Calculations on the Pd2Ni3 (10-11) surface (space group R-3m, rhombohedral) (slab thickness = 9.0 Å) with r²SCAN+rVV10 yield an electron work function of 4.73 eV.
With r2SCAN meta-GGA, we obtain for AgAu4Sn (space group C2/m) a density of electronic states g(E) within roughly 0.4 eV on either side of the Fermi level of 0.260 states/eV per atom and a mixing energy relative to Ag5Sn and Au5Sn in the C2/m structure of -37.52 meV per atom.
Calculations on a neutral scandium-site vacancy (VSc) in LaScGa6 (space group P4/mmm, tetragonal) (32 atoms per supercell) with DFT-LDA yield a density of electronic states g(E) within roughly 0.4 eV on either side of the Fermi level of 0.465 states/eV per atom.
Calculations on the (101) surface of Pt4AgZn5 (space group P4/mmm) (8.4 Å film) with r²SCAN+SOC yield a density of electronic states g(E) within roughly 0.2 eV on either side of the Fermi level of 0.316 states/eV per atom.
With r2SCAN meta-GGA, we obtain for the (11-20) surface of CsMnBiCl6 (space group P312) (6.8 Å film) an electron affinity of 3.15 eV.
With optB86b-vdW, we obtain for AlB2-type magnesium diboride (space group P6/mmm, hexagonal) (remark: doubtful: it includes the strain energy of another functional's geometry) a formation energy from the elements of -0.18 eV/atom. In the lab, it shows a formation enthalpy of -55.66 kJ/mol (calorimetry).
With BLYP, we obtain for F substituting for O (site 3 of 3) in Sc6O5 (space group C2/m) (1 in 15) (remark: doubtful: it includes the strain energy of another functional's geometry) a substitution energy of 1.92 eV.
Calculations on HfTa2Nb5N8 (space group P1, triclinic) with r2SCAN meta-GGA yield a density of electronic states g(E) within roughly 0.4 eV on either side of the Fermi level of 0.246 states/eV per atom.
With DFT (PBEsol), we obtain for a tin atom occupying an antimony lattice site (SnSb) (site 1 of 3) in Ba2AgZn3Sb4 (space group P-4m2, tetragonal) (doped with 12.5% tin) (remark: doubtful) a density of electronic states g(E) within roughly 0.4 eV on either side of the Fermi level of 0.264 states/eV per atom.
Calculations on a hafnium atom occupying a titanium lattice site (HfTi) (3-fold site) in Ti3C2Si (space group P6_3/mmc, hexagonal) (on 1 of 24 sublattice sites) with vdW-DF3-opt2 yield a density of electronic states g(E) within roughly 0.4 eV on either side of the Fermi level of 0.311 states/eV per atom.
With r2SCAN meta-GGA, we obtain for Si substituting for P in GaBPSb (space group P3m1) (1 in 9) (remark: doubtful) a substitution energy of 1.26 eV.
Calculations on HfZrO (space group P2/m, monoclinic) with r2SCAN meta-GGA yield an isotropic aggregate V_S of 3.303 km/s and a θ_D from the mean sound velocity of 436.7 K.
Calculations on neutral oxygen at an interstitial site (O_i) in MoPd2 (space group I4/mmm, tetragonal) (27 atoms per supercell) with HSEsol yield a density of electronic states g(E) within roughly 0.4 eV on either side of the Fermi level of 0.585 states/eV per atom.
Calculations on Mo8Ru (space group I4/mmm, tetragonal) with r2SCAN meta-GGA yield a unit-cell edge length a of 9.412 Å, a lattice parameter c of 3.141 Å, a ρ of 10.37 g/cm^3, a ⟨d_NN⟩ of 2.699 Å and a minimum interatomic distance of 2.682 Å.
Calculations on the (11-20) surface of BaMg2Zn2Ge2 (space group R-3m) (6.7 Å film) with vdW-DF-cx (remark: doubtful: it includes the strain energy of another functional's geometry) yield a specific surface energy of 0.81 J m-2.
With r²SCAN+D3(BJ), we obtain for a 2D sheet of AgP2VS6 (space group P2/c, monoclinic) (1L) (remark: not the ground state) a largest local spin magnetic moment μ_spin of 1.898 Bohr magnetons.
Calculations on neutral antisite indium on the copper sublattice (InCu) (site 2 of 4) in HfCu8In3 (space group P1, triclinic) (36 atoms per supercell) with HSE03 yield a density of electronic states g(E) within roughly 0.4 eV on either side of the Fermi level of 0.275 states/eV per atom.
Calculations on the Ti2NiAu (110) surface (space group P4mm, tetragonal) (slab thickness = 11.1 Å) with r2SCAN meta-GGA yield a ⟨d_NN⟩ of 2.534 Å, a slab thickness d between the centres of the outermost atoms of 9.107 Å and a minimum interatomic distance of 2.321 Å.
With r2SCAN meta-GGA, we obtain for a neutral In vacancy (site 2 of 2) in PtPd12In3 (space group P4/mmm) (32-atom cell) an average displacement of first-nearest-neighbor atoms away from the defect site of -0.046 Å and a maximum displacement of a host atom from its unrelaxed position of 0.099 Å.
Calculations on the (001) surface of ScSbO4 (space group P21/c) (13.2 Å film) with HSE06 hybrid DFT yield a VBM depth below vacuum of 7.91 eV.
Calculations on Zn substituting for Cu in AgCuO2 (space group P63/mmc) (1 in 8) with r2SCAN meta-GGA yield a density of electronic states g(E) within roughly 0.4 eV on either side of the Fermi level of 0.281 states/eV per atom, a spin polarization P close to the Fermi level of 28.28 %, a net spin magnetic moment per cell of 13.95 Bohr magnetons and a largest local spin magnetic moment μ_spin of 0.977 Bohr magnetons.
Calculations on Si2SSe3 (space group C2/m) with r²SCAN+D3(BJ) yield a m_e* of 0.77 m_0.
With HSE06 hybrid DFT, we obtain for the ordered Mg0.25Zn0.75Se0.75Te0.25 (11-20) surface (space group R3m, rhombohedral) (slab thickness = 4.1 Å) a theoretical minimum direct energy gap of 3.450 eV.
Calculations on the rock salt silver(I) fluoride (001) surface (space group Fm-3m, cubic) (slab thickness = 12.2 Å) with r2SCAN meta-GGA (remark: doubtful: it includes the strain energy of another functional's geometry) yield a specific surface energy of 0.33 J m-2.